Calculated properties

orthorhombic magnesium mercury sulfide (MgHg2S3) (Cmc21, orthorhombic) by optB86b-vdW -> calculated band gap 0.73 eV
tetragonal gallium mononitride (P42/mnm, tetragonal), at 4 GPa by DFT-PBEsol -> volume 11.6 Å³/atom; vs lab value: GaN (P63mc) at ambient pressure: volume 11.52 Å³/atom (diffraction)
MgCdCu2O4 (R3m) by r2SCAN+rVV10 -> net magnetic moment 0.24 μB/atom
orthorhombic Ag-Sc-In compound AgSc2In (Pmmm, orthorhombic) by WC -> volume 20.6 Å³/atom
monoclinic HgSbO2I (P21/m, monoclinic) by DFT-PBEsol -> hole mass (harmonic mean over directions) 1.089 m_e, shear modulus (Hill average) 14.32 GPa, Young's modulus (Hill average) 35.77 GPa, Poisson's ratio (Hill average) 0.249, longitudinal speed of sound in a polycrystal 2.470 km/s
monoclinic ordered Cs1.25K0.75S0.5Se0.5 (Cm, monoclinic), +2.4% uniaxial strain along [100] by DFT-r2SCAN -> energy relative to the unstrained cell 0.877 meV/atom, uniaxial stress, positive in tension 0.263 GPa
monoclinic titanium aluminum nitride (Ti2AlN) (C2/m, monoclinic) by DFT (LDA) -> calculated band gap 0.00 eV; vs lab value: Ti2AlN (MAX phase, P63/mmc): band gap 0 eV (a metal, no gap)
rhombohedral zinc hafnium oxide (ZnHfO3) (R3c, rhombohedral) by DFT-r2SCAN -> volume 11.5 Å³/atom
tetragonal Ta-V-Mo compound Ta3VMo2 (P4/mmm, tetragonal) by DFT-HSE06 -> volume 16.2 Å³/atom
trigonal strontium calcium telluride (Sr2CaTe3) (P-3m1, trigonal) by DFT-r2SCAN -> hole mass (harmonic mean over directions) 0.371 m_e, shear modulus (Hill average) 23.47 GPa, Young's modulus (Hill average) 58.00 GPa, elastic constant C11 65.74 GPa, elastic constant C12 18.83 GPa
D019 Ir3Mo by AM05 -> volume 14.1 Å³/atom; vs lab value: volume 14.29 Å³/atom (diffraction)
orthorhombic ordered Cs0.5Li0.5AuF4 (Imm2, orthorhombic) by HISS+SOC -> calculated smallest direct gap 5.359 eV